Simulation summary

Compound; Symmetry; Case; expt.; Theory; Remark; Calculated band gap [eV]
rhombohedral WCo; R-3m; (11-20) surface plane, 5.4 Å thick film; -; PBEsol+SOC; -; 0.00
monoclinic Ca5MgS6; C2/m; (010) surface plane, 5.9 Å thick film; -; HSE12s; -; 2.44
EuAu2Ge2; I4/mmm; (100) surface, 4.4 Å film; -; HISS; -; 0.00
monoclinic LaYS3; P2_1/m; (001) surface plane, 15.6 Å thick film; -; HISS; -; 2.42
monoclinic Si; C2/m; (001) surface plane, 12.5 Å thick hydrogen-passivated film; bulk Si (phase not stated): band gap 1.12 eV (298 K, indirect, bulk); LDA; -; 0.60
triclinic Fe4Pt3Pd; P-1; -; -; PBEsol; -; 0.00
NaSbS2; -; (001)-oriented film, thickness ≈ 11 Å, Ag substituted for the outermost Na; -; PBEsol; -; 0.35
monoclinic Y2Al3Si2; C2/m; (100) surface plane, 14.9 Å thick film; -; HSE06; -; 0.00
monoclinic Ca2AuGe2; C2/m; -; -; r2SCAN; -; 0.00
monoclinic ordered Ga0.4Al0.6Sb; Cm; -; -; r2SCAN; -; 1.10
rhombohedral InNiF6; R-3; (10-10) surface plane, 7.3 Å thick film; -; HSE06; doubtful: the cells may be in different spin or electronic states, so their differences needn't come from the stated change; 2.81
SiTe; R-3m; -; SiTe (amorphous): optical gap 1.24 eV (mobility edge to mobility edge transition, pump-probe reflectivity); HISS; -; 0.00
L12 YbAl3; -; (111) surface plane, 9.7 Å thick film; bulk YbAl3 (Pm-3m): band gap 0 eV (a metal, no gap); MS-B86bl; 4f levels left out; 0.00
monoclinic BeHg4Te5; Cm; -; -; HSEsol; -; 0.44
orthorhombic Ni3Pd3AgBi; Amm2; -; -; PBEsol; -; 0.00
tetragonal TiAg4; I4/m; -; -; PBEsol; -; 0.00
trigonal La2Au6Al; P-3m1; (11-20) surface plane, 9.4 Å thick film; -; HSE06; -; 0.00
tetragonal ZrCoBC; P4/nmm; (100) surface plane, 10.1 Å thick film; -; PBEsol; -; 0.00
tetragonal MgInSnBi; P4mm; -; -; HSE06; -; 0.00
monoclinic Cd2Sn2Bi3Sb; C2; -; -; r2SCAN; -; 0.00
monoclinic Sr2Ag2ZrSe5; C2/m; -; -; HSE06; -; 0.94
CoPt2Ni; Pmm2; (110) surface, 4.3 Å film; -; HSE06; -; 0.00
hexagonal CaPtP; P-6m2; -; -; HSE06; -; 0.00
NaRaIrH6; F-43m; (110) surface, 5.6 Å film; -; HLE17; -; 4.08